Calculated properties

Compound  Symmetry  System  Method  Remark  Result  experiment
CuLuSn  P6₃mc, no. 186  under biaxial strain of -1.6% in the (10-10) plane  vdW-DF-C09  -  electronic density of states near the Fermi level (within about 0.2 eV) 0.163 states/eV per atom; strain energy Es 5.970 meV/atom; average in-plane stress (σxx + σyy)/2 (tensile > 0) -2.959 GPa  -
GaIn₂N₄Sc  Pm, no. 6  -  rSCAN  -  electron effective mass m* 0.19 m0  -
high quartz (O₂Si)  -  -  HSE06@PBE  -  computed energy gap 7.38 eV  O2Si (phase not stated): band gap = 8.95 eV
Al3NiN  Pm-3m  -  PBEsol  -  ρ_calc 4.352 g/cm³; mean nearest-neighbour distance 2.103 angstrom; a 3.885 angstrom; average distance from the Al site to its 2 nearest neighbors 1.942 angstrom  -
L12 FeNi₃  -  under biaxial strain of +1.2% in the (001) plane  CHGNet 0.3.0 (machine-learned potential)  -  atomic volume 11.0 Å³ per atom  unstrained FeNi3 (Pm-3m): volume = 11.14 Å³/atom (diffraction)
Cu2NiCrF7  Imma  -  PBE+U  -  formation energy per atom -2.11 eV per atom  -
MgZn5O6  Cm  -  PBE  -  minimum distance from Mg to its nearest neighbors 1.979 angstrom; longest Mg–X distance (X = first-shell neighbor) 1.997 angstrom  -
BSb  -  sheet, -1% in-plane biaxial strain  LDA  without LO-TO splitting  top zone-centre optical mode 763 cm^-1  -
GeInSbSe4  I-4m2  -  SevenNet-0 (machine-learned potential)  -  lowest zone-centre optic mode frequency (negative when imaginary) -114.7 cm^-1  -
B₅GaN₄P₂  Cm, no. 8  at 2 gigapascals  HSE06@PBE  -  computed energy gap 1.54 eV  -
KNiP3O9  R3  -1.5% biaxial strain in the (11-20) plane  PBE  -  cell length c 6.979 angstrom; ρ_calc 2.671 g/cm³; mean nearest-neighbour distance 1.652 angstrom; minimum distance from P to its nearest neighbors 1.499 angstrom; longest P–X distance (X = first-shell neighbor) 1.637 angstrom; relative change in the (11-20) interplanar spacing 0.724 %  unstrained KNiP3O9 (R3): a = 10.076, c = 6.962 Å (diffraction)
BiSbTl₂  P4/mmm, no. 123  -1% uniaxial deformation along [001]  PBE  -  computed energy gap 0.00 eV  -
HfO₄Sn  P-4m2, no. 115  -  r2SCAN  -  atomic volume 11.2 Å³ per atom  -
AgBiCl₂S  Cmcm, no. 63  -  PBE+D3  -  computed direct band gap 1.053 eV  -
Se₈TiVW₂  Cmm2, no. 35  -  PBEsol  -  electronic density of states near the Fermi level (within about 0.4 eV) 0.628 states/eV per atom  -
Si₂Sn₂Sr  P-3m1, no. 164  -  PET-OMat-S (machine-learned potential)  -  arithmetic mean of the Voigt and Reuss shear moduli 21.37 GPa; E_VRH 54.83 GPa; single-crystal elastic constant C11 72.96 GPa; single-crystal elastic constant C12 47.64 GPa; single-crystal elastic constant C13 20.02 GPa; single-crystal elastic constant C33 65.04 GPa  -